InN
functional: PBE+D3(BJ)
shear modulus (Hill average): 52.16 GPa
Young's modulus (Hill average): 137.8 GPa
elastic constant C11: 204.8 GPa
elastic constant C12: 100.5 GPa
elastic constant C13: 82.17 GPa
elastic constant C33: 212.8 GPa
measured: C12 104 GPa (wurtzite, 300 K); InN (P63mc): C11 225 GPa (film, grazing-incidence inelastic x-ray scattering), C13 108 GPa (film, grazing-incidence inelastic x-ray scattering), C33 265 GPa (film, grazing-incidence inelastic x-ray scattering)